First-principles data

Crystal  Symmetry  System  Theory  Result  lab value
Ga4PAs3  R3m  (0001) plane strained biaxially by +0.5%  PBE  lattice constant a 4.041 Å; length of lattice vector c 39.32 Å; density 4.789 g/cm^3; average nearest-neighbour interatomic distance 2.453 Å; shortest bond length from Ga to its first coordination sphere 2.389 Å; d_max from Ga to its first coordination shell 2.490 Å  -
TaSi4C5  Imm2  -  AM05  calculated VBM–CBM gap 0.0 eV  -
HfTiAg  I4mm  -  revPBE  calculated VBM–CBM gap 0.0 eV  -
In2GaP3  I-4m2  -2% biaxial strain in the (110) plane  PBEsol  lowest zone-center optical phonon frequency (negative if imaginary) 59.87 1/cm  -
LiCu7O4  P2/m  -  PBEsol  density 5.699 g/cm^3; average nearest-neighbour interatomic distance 1.820 Å; lattice constant a 4.189 Å; unit-cell parameter b 5.957 Å; length of lattice vector c 6.023 Å; conventional-cell β 90.97 degrees  -
Au  Fm-3m  -  r2SCAN  bulk elastic modulus 156 GPa  bulk modulus 166 GPa (fcc)
SnGeO4  F-43m  -  SevenNet-l3i5+D3(BJ) (machine-learned potential)  ΔE_f -1.3 eV/atom  -
SnGeSi2O8  C2  (001) plane strained biaxially by -1.5%  PET-MAD-S 1.6 (machine-learned potential)  V/N 15 Å3/atom  -
WReS4  P-6m2  -  PBE+D3(BJ)  V/N 17 Å3/atom  -
SnSi3C2Ge2  Pmm2  (100) plane strained biaxially by -1.2%  PBEsol  DOS within ~0.2 eV of E_F 0.229 states/eV per atom; energy relative to the unstrained structure 3.080 meV per atom; ⟨σ_∥⟩ (tension positive) -2.390 GPa  -
GeSiCSn  R3m  -  r2SCAN+rVV10  lattice constant a 3.332 Å; length of lattice vector c 45.21 Å; density 5.305 g/cm^3; average nearest-neighbour interatomic distance 2.135 Å  -
CdO  Fm-3m  -  PBE  V/N 14 Å3/atom  volume 12.94 Å³/atom (diffraction)
IrRh2NiAl4  Pmm2  -  PBEsol  density 9.063 g/cm^3; average nearest-neighbour interatomic distance 2.537 Å; lattice constant a 2.942 Å; unit-cell parameter b 4.195 Å; length of lattice vector c 8.381 Å; Rh-site bond length averaged over the 8 nearest neighbours 2.570 Å  -
HfZr2TiO8  Pmm2  at 3 GPa  optB86b-vdW  calculated min. direct gap 1.817 eV  -
SrPbTi2O6  P4/mmm  (001) plane strained biaxially by +2.4%  PBE  V/N 13 Å3/atom  -
ZrTaTi2Si4  Cmmm  -  PET-OMAD-S (machine-learned potential)  bulk elastic modulus 138 GPa  -